Calculated properties

At the PET-OMat-S (machine-learned potential) level, Al2 Ni1 Ru1 [P4/mmm, #123] (+2% biaxial strain in the (001) plane) shows a lowest zone-center optical phonon frequency (negative if imaginary) of 148.7 cm^-1.

According to rigid-ion Morse (force field), Al₂TiO₅ (aluminum titanate) [Cmc2₁, #36] has a V/N of 10.1 A^3/atom.

At the PBE level, α-HFeO₂ shows an a of 10.02 Å, a b of 3.016 Å, a lattice parameter c of 4.655 Å, a density of 4.196 g/cc, a mean distance to the closest neighbouring atom of 1.434 Å and a distance from hydrogen to the closest atom in its first coordination shell of 0.990 Å. Experiment gives it a = 9.951, b = 3.018, c = 4.598 Å (273 K, diffraction, on the paper's own axes) and a density of 4.3 g/cm³ (goethite (α)).

At the HSE06 level, N3 Nb2 Ta1 [P6̄m2, #187] (on the lattice of Nb2VN3) shows a calculated bandgap of 0.00 eV.

According to PET-OMat-S (machine-learned potential), HfTiO4 [P2/c] (+1.6% biaxial strain in the (001) plane) has a strain energy of 5.939 meV per atom and an average in-plane stress (tensile positive) of 5.110 GPa.

According to PBEsol, C1 N2 Nb1 W2 [P3m1, #156] (at 2 GPa) has a near-Fermi-level density of states (DOS, window half-width ≈ 0.4 eV) of 0.513 states/eV per atom.

According to PBE, O6 S1 Ti1 Y1 [P312, #149] (on the lattice of LaTiSO6) has a near-Fermi-level density of states (DOS, window half-width ≈ 0.2 eV) of 0.467 states/eV per atom, a DOS spin polarization near EF of 5.07 % and a largest local magnetic moment (spin contribution) of 0.120 μB.

According to LDA+U, Ge1 O8 Si1 Sn2 [Cmm2, #35] has a V/N of 10.3 A^3/atom.

According to optB88-vdW, Cl1 Cs1 Ge1 I2 [Pmm2, #25] has a V/N of 38.0 A^3/atom.

At the PBEsol level, Ge2N2O [Cmc21] shows a density of 4.539 g/cc, an a of 9.343 Å, a b of 5.783 Å and a lattice parameter c of 5.126 Å. Experiment gives it a = 9.312, b = 5.755, c = 5.105 Å (diffraction, on the paper's own axes).

According to HSE06@PBE, Mo1 O9 W2 [Cmmm, #65] (-4.5% biaxial strain in the (010) plane) has a calculated minimum direct band gap of 2.531 eV.

At the r²SCAN level, TaWSSe3 [P3m1] (remark: doubtful: it includes the strain energy of another functional's geometry) shows an E_f of -0.84 eV/atom.

At the PBE0 level, BiVC2 [R3m] shows a calculated minimum direct band gap of 1.651 eV.

At the PBEsol level, ordered Ge₀.₅Si₂.₅C [R3m, #160] (-1% biaxial strain in the (0001) plane) shows an a of 3.266 Å, a lattice parameter c of 36.73 Å, a density of 3.482 g/cc, a mean distance to the closest neighbouring atom of 2.068 Å, a distance from carbon to the closest atom in its first coordination shell of 1.903 Å and a longest C–X distance (X = first-shell neighbor) of 1.994 Å.

At the PBEsol level, rutile titanium dioxide shows an E − E_anatase of 19.85 meV per atom.

According to PBEsol, Si11 Sn1 [C222, #21] (+0.8% biaxial strain in the (001) plane) has a near-Fermi-level density of states (DOS, window half-width ≈ 0.4 eV) of 0.366 states/eV per atom and an average in-plane stress (tensile positive) of 1.796 GPa.

According to PBE, Mo1 O9 Re2 [P4/mmm, #123] (-3% uniaxial strain along [110], other dimensions held) has a mean distance to the closest neighbouring atom of 1.874 Å, a distance from rhenium to the closest atom in its first coordination shell of 1.871 Å and a longest Re–X distance (X = first-shell neighbor) of 1.904 Å.

At the PBEsol level, Al2 N5 Sc2 Y1 [R3m, #160] shows a calculated minimum direct band gap of 1.203 eV.

At the PET-OMAD-S+D3(BJ) (machine-learned potential) level, LaCuOS (lanthanum copper oxysulfide) [P4/nmm, #129] (remark: doubtful: it relaxed to a cell whose proportions differ from the given one's by over 8%) shows a V/N of 15.6 A^3/atom. Experiment gives it a volume of 17.00 Å³/atom (diffraction).

At the PBE level, Ir1 Ni3 Si4 [Pm, #6] shows an a of 5.257 Å, a b of 3.364 Å, a lattice parameter c of 5.829 Å, a density of 7.744 g/cc, a mean distance to the closest neighbouring atom of 2.323 Å and a lattice parameter β (conventional cell) of 90.02 °.

According to RPBE, RuRhCo2 [Cmmm] (+0.8% biaxial strain in the (001) plane) has a near-Fermi-level density of states (DOS, window half-width ≈ 0.2 eV) of 1.340 states/eV per atom, a ⟨vF⟩ of 3.581 10⁵ m/s, a DOS spin polarization near EF of -4.81 % and a largest local magnetic moment (spin contribution) of 0.999 μB.

At the LDA level, Zn2SeTe [P3m1] (remark: doubtful: the gap is so narrow that the bands may be inverted) shows a mh* (harmonic average over directions) of 0.134 m_0.

At the PBE level, Ba2 O6 Ti1 Zr1 [Fm3̄m, #225] (at 5 GPa) shows an a of 8.179 Å, a density of 6.189 g/cc, a mean distance to the closest neighbouring atom of 2.179 Å, a distance from titanium to the closest atom in its first coordination shell of 1.987 Å, a longest Ti–X distance (X = first-shell neighbor) of 1.987 Å and a relative volume change of -2.957 %.

At the SCAN level, O6 Ru1 Sr2 Ta1 [P4/mmm, #123] (+1.6% biaxial strain in the (001) plane, other dimensions held) shows a near-Fermi-level density of states (DOS, window half-width ≈ 0.2 eV) of 0.206 states/eV per atom, a DOS spin polarization near EF of -84.50 % and a largest local magnetic moment (spin contribution) of 0.774 μB.